[r²SCAN+D3(BJ)-ATM] Sr2GaP2O8F2 (P2_1/c, no. 14), -0.75% biaxial strain in the (001) plane: mean atomic volume = 12.6 Å^3/atom
[DFT (PBEsol)] NbMo2Si3C6 (P3m1): mean atomic volume = 11.6 Å^3/atom
[DFT (PBEsol)] IrSbTe (P2_13, no. 198), +1% biaxial strain in the (111) plane: mean atomic volume = 22.1 Å^3/atom
[r²SCAN+D3(BJ)] β-vanadium pentoxide, +2% biaxial strain in the (001) plane: mean atomic volume = 11.4 Å^3/atom [experiment: unstrained V2O5 (Pmmn): volume 12.80 Å³/atom (292 K, diffraction)]
[HSE06 hybrid DFT] Sr2BiAsO2Te3 (Cm, no. 8): mean atomic volume = 27.3 Å^3/atom
[SevenNet-l3i5 (machine-learned potential)] Co6Al (R-3, no. 148): mean atomic volume = 11.4 Å^3/atom
[optB86b-vdW] ordered Si0.5Ge0.5O2 (I-4, no. 82): mean atomic volume = 14.9 Å^3/atom
[HSE06 hybrid DFT] C15 HfNi2 (Fd-3m, no. 227): mean atomic volume = 13.6 Å^3/atom [experiment: volume 13.72 Å³/atom (diffraction)]
[PET-OMat-S+D3(BJ) (machine-learned potential)] In2GeS (Pmn2_1, no. 31): mean atomic volume = 28.0 Å^3/atom
[PET-OMat-S (machine-learned potential)] bismuth ferrite (BiFeO3) (R-3c, no. 167): mean atomic volume = 12.3 Å^3/atom [experiment: BiFeO3 (R3c): volume 12.46 Å³/atom (298 K, diffraction)]
[MACE-MPA-0+D3(BJ) (machine-learned potential)] C4Br6 (C2/m, no. 12) (remark: doubtful: it relaxed to a cell whose proportions differ from the given one's by over 8%): mean atomic volume = 34.3 Å^3/atom
[r²SCAN+D3(BJ)] C8H7BrO2 (P-1, no. 2), at 2 GPa: mean atomic volume = 9.3 Å^3/atom [experiment: C8H7BrO2 (P-1) at ambient pressure: volume 10.70 Å³/atom (173 K, diffraction)]
[TPSS] KAu2P (I-42d), -1.5% biaxial strain in the (001) plane: mean atomic volume = 30.9 Å^3/atom
[HSE06+D3(BJ)] C7H13Cl2N (P212121), at 2 GPa: mean atomic volume = 8.2 Å^3/atom [experiment: C7H13Cl2N (P212121) at ambient pressure: volume 9.96 Å³/atom (293 K, diffraction)]
[r²SCAN0] strontium metasilicate (SrSiO3) (Pm-3m, no. 221), -1.5% biaxial strain in the (001) plane: mean atomic volume = 9.5 Å^3/atom [experiment: unstrained SrSiO3 (C2/c): volume 14.87 Å³/atom (293 K, diffraction)]
[r2SCAN meta-GGA] Ag2Se (Pn-3m): mean atomic volume = 30.1 Å^3/atom [experiment: Ag2Se (P212121): volume 19.86 Å³/atom (290 K, diffraction)]
[DFT (PBEsol)] Li3Ba2SrAsSb2 (Amm2, no. 38): mean atomic volume = 28.8 Å^3/atom
[DFT (PBEsol)] Fe3Cd (Pm-3n, no. 223): mean atomic volume = 13.2 Å^3/atom
[PBEsol+D3(BJ)] ScPdSb2 (P4/nmm, no. 129): mean atomic volume = 19.8 Å^3/atom
[r2SCAN meta-GGA] ordered Cd0.75Hg0.25Se (Pm-3m, no. 221): mean atomic volume = 23.1 Å^3/atom
[DFT (PBEsol)] LaAlO (P4/nmm): mean atomic volume = 21.9 Å^3/atom
[LAK] InMn2Rh3 (P4/mmm, no. 123), +0.8% uniaxial strain along [001]: mean atomic volume = 15.8 Å^3/atom
[GFN1-xTB (tight binding)] RhCu7 (P2/m, no. 10) (remark: doubtful: it relaxed to a cell whose proportions differ from the given one's by over 8%): mean atomic volume = 13.9 Å^3/atom
[r2SCAN meta-GGA] Zr3InN (Pm-3m, no. 221), -1% uniaxial strain along [001]: mean atomic volume = 18.4 Å^3/atom
[HSE06 hybrid DFT] Cd2SSe (R-3m): mean atomic volume = 21.6 Å^3/atom
[PET-OMat-S (machine-learned potential)] platinum (Pt) (R-3m, no. 166): mean atomic volume = 15.7 Å^3/atom [experiment: Pt (Fm-3m): volume 15.09 Å³/atom (diffraction)]
[HSE06+D3] TiPtS4 (P-3m1, no. 164): mean atomic volume = 19.4 Å^3/atom
[r2SCAN meta-GGA] Ta5W3 (P4/mmm, no. 123): mean atomic volume = 17.2 Å^3/atom
[r²SCAN-L] Co2AgCuAl6 (P3m1, no. 156), at 6 GPa: mean atomic volume = 14.0 Å^3/atom
[HSE06 hybrid DFT] Zr3Pd4In2 (P-3m1, no. 164), at 9 GPa: mean atomic volume = 17.3 Å^3/atom
[MACE-MPA-0 (machine-learned potential)] Ti2CrN3 (I4/mmm, no. 139), -0.75% biaxial strain in the (001) plane: mean atomic volume = 9.1 Å^3/atom
[DFT (PBEsol)] Ba2PtFeZn6 (Fm-3m, no. 225), at 8 GPa: mean atomic volume = 19.8 Å^3/atom